Q: What does GGA-PBEsol give for Cu2O4SnZn in P-3m1 (under biaxial strain of -1.6% in the (0001) plane) (remark: doubtful)?
A: The magnetic moment is 0.1 μB per atom.

Q: What does r²SCAN give for O9Pb3SnTi2 in P4/mmm?
A: The lattice constant a is 3.996 Å, the lattice constant c is 11.93 Å, the density is 8.544 g/cm³, the mean distance to the nearest neighbour is 2.133 Å, the shortest distance from Pb to its first shell of neighbours is 2.775 Å and the longest distance from Pb to its first shell of neighbours is 2.891 Å.

Q: What does GGA-PBE give for FeRuV2 in P4/mmm?
A: The formation energy is -0.2 eV per atom.

Q: What does MACE-MPA-0 (machine-learned potential) give for CuZnO2 in P3m1?
A: The formation energy is -1.0 eV per atom.

Task: estimate the GGA-PBEsol result for rock-salt vanadium monoxide in Fm-3m ((110) biaxial strain, ε_∥ = +3%, ε_⊥ = 0).
Answer: density of states within about 0.4 eV of the Fermi level 0.669 states/eV per atom, largest spin moment on one atom 1.975 μB and mean in-plane stress, positive in tension 10.78 GPa

Q: What does PBE+U give for Bi2F5MnO2 in P-1?
A: The volume is 14 Å³ per atom.

Q: What does SCAN give for Cl2Cr2OS in Pmm2 (remark: doubtful: it includes the strain energy of another functional's geometry)?
A: The formation energy is -1.5 eV per atom.

Task: estimate the GGA-PBE result for Zn2As2O7 (zinc pyroarsenate) in C2/m (fixed Zn2V2O7 cell).
Answer: hole mass (harmonic mean over directions) 1.399 m_e

Task: estimate the PBE+D3(BJ) result for 3R-tungsten disulfide.
Answer: static dielectric constant 12

Task: estimate the r²SCAN result for Mo3N6Nb2Ti in P3m1 (under +2.25% shear between [11-20] and [1-100]).
Answer: density of states within about 0.4 eV of the Fermi level 0.424 states/eV per atom, energy relative to the unstrained cell 2.135 meV/atom and shear stress 3.285 GPa

Task: estimate the PBE+D3(BJ) result for Br4CuIn in C2/m (at 1.5 GPa) (remark: doubtful).
Answer: hole mass (harmonic mean over directions) 1.716 m_e

Task: estimate the GGA-PBEsol result for a 2D form of Hf2SSe3.
Answer: ionization energy 5.6 eV

In experiments on Si0.5Ge0.5 (diamond-type random alloy, Fd-3m), the highest zone-centre phonon is 490 cm⁻¹ (film, 300 K, Raman scattering).
Q: What does GFN1-xTB (tight binding) give for GeSi in P21/m (under biaxial strain of +1% in the (001) plane) (remark: without LO-TO splitting)?
A: The highest zone-center phonon is 412 cm⁻¹.

Q: What does DFT-LDA give for CSi4Sn3 in Pm (at 2 GPa) (remark: doubtful: the k-mesh, or the interpolation on it, may be too coarse)?
A: The density of states within about 0.2 eV of the Fermi level is 0.213 states/eV per atom.

Task: estimate the GGA-PBEsol result for CaSrNF in R3m (+1% biaxial strain in the (0001) plane).
Answer: lowest optical phonon at the zone centre (negative if imaginary) 119.3 cm⁻¹, mean electronic relative permittivity 4.628 and long-wavelength refractive index (mean over directions) 2.151

Q: What does GFN1-xTB (tight binding) give for AlGa5N6 in P3m1 ((10-10) biaxial strain, ε_∥ = -3.6%, ε_⊥ = 0)?
A: The energy relative to the unstrained cell is 26.78 meV/atom and the mean in-plane stress, positive in tension is -10.04 GPa.

Q: What does MACE-MPA-0+D3(BJ) (machine-learned potential) give for GaIn3Se4 in P3m1 (under uniaxial strain of -2% in the [1-100] direction)?
A: The energy relative to the unstrained cell is 2.174 meV/atom and the uniaxial stress, positive in tension is -1.194 GPa.

In the lab, AlAs (F-43m) at ambient pressure shows a volume of 22.67 Å³/atom (diffraction).
Task: estimate the GFN1-xTB (tight binding) result for zinc-blende aluminum arsenide (at 1 GPa).
Answer: volume 21 Å³ per atom

Q: What does PET-MAD-S 1.6 (machine-learned potential) give for N8Si5Ti in I-4?
A: The lowest optical phonon at the zone centre (negative if imaginary) is 141.9 cm⁻¹.

In the lab, unstrained B2La3N3Ni2 (I4/mmm) shows a band gap of 0 eV (a metal, no gap).
Q: What does rSCAN give for B2La3N3Ni2 in I4/mmm ((001) biaxial strain, ε_∥ = +2.4%, ε_⊥ = 0)?
A: The calculated band gap is 0.0 eV.

Q: What does HSE give for La2CoAlO6 in P4/mmm?
A: The largest spin moment on one atom is 0.005 μB.

Q: What does HSE06@PBE give for AlGaN2 in Pm?
A: The calculated smallest direct gap is 4.295 eV.

Task: estimate the GGA-PBE result for LaScSe3 in P3m1.
Answer: volume 27 Å³ per atom

Q: What does PBE+U give for CuF3Ni in R-3c?
A: The volume is 12 Å³ per atom.